{"compound": "AgAl", "space_group": "R-3m", "system": "(10-11) surface, 5.1 Å film", "method": "PW91", "remark": "doubtful", "near-Fermi-level density of states (DOS, window half-width ≈ 0.2 eV) [states/eV per atom]": 0.355}
{"compound": "rock-salt titanium nitride", "method": "WC", "near-Fermi-level density of states (DOS, window half-width ≈ 0.4 eV) [states/eV per atom]": 0.428}
{"compound": "cadmium mercury zinc sulfide (CdHgZn2S4)", "space_group": "P3m1", "system": "(11-20) face, t_film = 6.0 Å", "method": "vdW-DF-cx", "remark": "doubtful: it includes the strain energy of another functional's geometry", "E_surf [J m⁻²]": 0.57}
{"compound": "RuCuAl4", "space_group": "I422", "method": "LDA", "remark": "doubtful: it includes the strain energy of another functional's geometry", "formation enthalpy [eV/atom]": -0.31}
{"compound": "SnPbSeTe", "space_group": "R3m", "method": "PBE", "lattice parameter a [Å]": 4.459}
{"compound": "AgCuLiTeS3I", "space_group": "P1", "method": "r2SCAN", "remark": "doubtful: it includes the strain energy of another functional's geometry", "Li2CuTeS3I–CuAg2TeS3I mixing energy (Cm endmembers as reference) [meV per atom]": 2.238}
{"compound": "fluorite-type scandium dihydride", "space_group": "Fm-3m", "method": "LDA", "near-Fermi-level density of states (DOS, window half-width ≈ 0.4 eV) [states/eV per atom]": 0.234}
{"compound": "Al2AsBi", "space_group": "P3m1", "system": "neutral arsenic interstitial, simulation box of 36 atoms", "method": "PBE", "largest displacement magnitude among host-lattice atoms [Å]": 1.388}
{"compound": "CaF2-type cobalt disilicide", "system": "zinc at the cobalt position, 1/8 substitution", "method": "PET-OMat-S (machine-learned potential)", "substitution energy E_sub [eV]": 2.32}
{"compound": "In3Al3P3Sb2As", "space_group": "Pmm2", "method": "PBE", "bulk modulus [GPa]": 55}
{"compound": "In3AsSb2(010)", "space_group": "Imm2", "system": "t_film = 13.8 Å", "method": "PBE", "calculated minimum direct band gap [eV]": 0.244}
{"compound": "PtCu3 intermetallic", "space_group": "Pm-3m", "method": "PBE", "bulk modulus [GPa]": 169}
{"compound": "sulfur(001)", "space_group": "Pm-3m", "system": "t_film = 10.2 Å", "method": "PBEsol", "remark": "doubtful: the cells may differ in a second way, such as a distortion that only some of them made, so their differences needn't come from the stated change", "E_surf [J m⁻²]": 0.11}
{"compound": "Bi4Te3Se3", "system": "sheet", "method": "HSE06", "CBM depth below vacuum [eV]": 4.70}
{"compound": "CeLaTe6", "space_group": "Amm2", "system": "sheet, 1 layer", "method": "SevenNet-l3i5 (machine-learned potential)", "remark": "doubtful: it includes the strain energy of another functional's geometry", "formation enthalpy [eV/atom]": -1.04}
{"compound": "pyrite-type platinum diantimonide(111)", "system": "t_film = 7.5 Å", "method": "PBE", "remark": "doubtful: the cell's symmetry or starting geometry may have kept it from a lower structure", "near-Fermi-level density of states (DOS, window half-width ≈ 0.4 eV) [states/eV per atom]": 0.657}
{"compound": "hafnium zirconium nitride (HfZrN2)", "space_group": "P4/mmm", "system": "neutral vacant hafnium site, in-plane strain: +1% biaxial, plane: (001), cell size: 32 atoms, μi = μi(pure element)", "method": "PBEsol", "remark": "doubtful", "energy of formation [eV]": 2.94}
{"compound": "VNbTa2Ti2C6", "space_group": "Amm2", "method": "r2SCAN+rVV10", "remark": "doubtful: it includes the strain energy of another functional's geometry", "TiTaNbC3–TiTaVC3 mixing energy (I4mm endmembers as reference) [meV per atom]": 6.345}
{"compound": "SrBaF2Cl2(110)", "space_group": "Imma", "system": "t_film = 6.5 Å", "method": "HSE06@PBE", "calculated minimum direct band gap [eV]": 6.281}
{"compound": "SiO2", "space_group": "Pna21", "system": "(010) surface, 14.1 Å film", "lab value": "SiO2 (phase not stated): electron affinity = 0.9 eV", "method": "PBEsol", "CBM depth below vacuum [eV]": 4.20}
{"compound": "dhcp Co", "space_group": "P63/mmc", "system": "(0001) surface, 4.0 Å film", "lab value": "Co (hcp, P63/mmc): work function = 5.1 eV ((0001) face, 300 K, photoemission)", "method": "PBE", "vacuum work function [eV]": 5.02}
{"compound": "magnesium cadmium zinc sulfide (MgCdZn2S4)", "space_group": "P3m1", "system": "neutral zinc-on-cadmium antisite, simulation box of 32 atoms", "method": "PBE", "calculated widest band gap in the vicinity of the Fermi level [eV]": 1.850, "calculated occupied-unoccupied gap [eV]": 1.850}
{"compound": "NbTaCN", "space_group": "P3m1", "method": "PET-OMAD-S (machine-learned potential)", "bulk modulus [GPa]": 306}
{"compound": "alpha-calcium hydride", "system": "yttrium at the calcium position, 1/8 substitution", "method": "PBEsol", "remark": "doubtful: it includes the strain energy of another functional's geometry", "substitution energy E_sub [eV]": 0.46}
{"compound": "FeB-type titanium monosilicide(010)", "space_group": "Pnma", "system": "t_film = 9.1 Å", "method": "PW91", "near-Fermi-level density of states (DOS, window half-width ≈ 0.2 eV) [states/eV per atom]": 0.596}
{"compound": "3R-MoS2", "space_group": "R3m", "system": "sheet, 3 layers", "lab value": "MoS2 (2H monolayer, P63/mmc): ionisation energy = 6.02 eV (monolayer, UPS)", "method": "LAK", "remark": "doubtful", "ionization potential [eV]": 5.60}
{"compound": "cadmium zinc selenide (Cd5ZnSe6)", "space_group": "R3", "system": "neutral vacant cadmium site (site 3 of 3), 24-atom supercell, referenced to the pure elements", "method": "PET-OMat-S (machine-learned potential)", "energy of formation [eV]": 3.25}
{"compound": "HgPb3SeTe3", "space_group": "Amm2", "system": "neutral vacant tellurium site (next to 2 Hg and 4 Pb), 32-atom supercell, referenced to the pure elements", "method": "SevenNet-0 (machine-learned potential)", "energy of formation [eV]": 0.51}
{"compound": "Mg2CdZn3Se6", "space_group": "P31m", "method": "LDA", "average electron effective mass [mₑ]": 0.11}
{"compound": "Ag3Zn2 intermetallic", "space_group": "R-3m", "system": "mercury at the zinc position, 1/14 substitution", "method": "PET-MAD-S 1.6 (machine-learned potential)", "substitution energy E_sub [eV]": 0.26}
{"compound": "Pd6GeSi2", "space_group": "P3", "system": "neutral vacant silicon site (site 2 of 2), 27-atom supercell, referenced to the pure elements", "method": "PBE", "energy of formation [eV]": 2.57}
{"compound": "hcp lead(0001)", "space_group": "P63/mmc", "system": "t_film = 11.7 Å", "lab value": "Pb (Fm-3m): work function = 4.1 eV (photoelectric)", "method": "LDA", "vacuum work function [eV]": 4.12}